First-principles data

Pb₃LaSe₄ (space group No. 65) by PBEsol → volume 28.8 Å3/atom
Ru₃Rh₂Co₂ (space group No. 166) by MACE-MPA-0 (machine-learned potential) → volume 13.3 Å3/atom
In₅GaAl₂N₂P₆ (space group No. 8), under uniaxial strain of -1% in the [001] direction by PBEsol → volume 20.8 Å3/atom
HfMo8 (space group I4/mmm) by r2SCAN → volume 16.1 Å3/atom
Pt₄Co₂PdNi (space group No. 38) by PET-OMat-S (machine-learned potential) → volume 14.0 Å3/atom
Ba₂ULi₂S₅ (space group No. 12) by r2SCAN → volume 24.6 Å3/atom
Pd₇PbAs₂ (space group No. 139) by LDA → volume 16.1 Å3/atom
fcc tantalum by r2SCAN → volume 18.7 Å3/atom [expt.: Ta (P-421m): volume = 18.34 Å³/atom (diffraction)]
AgCuHgGeS₄ (space group No. 82) by PET-MAD-S 1.6 (machine-learned potential) → volume 21.5 Å3/atom
Na3CrH6 (space group C2/m) by PBEsol → volume 11.1 Å3/atom
CoNi3Ag4 (space group R3m) by EAM (force field) → volume 14.4 Å3/atom
Zr4N4BrClI2 (space group Aem2) by rev-vdW-DF2 → volume 23.1 Å3/atom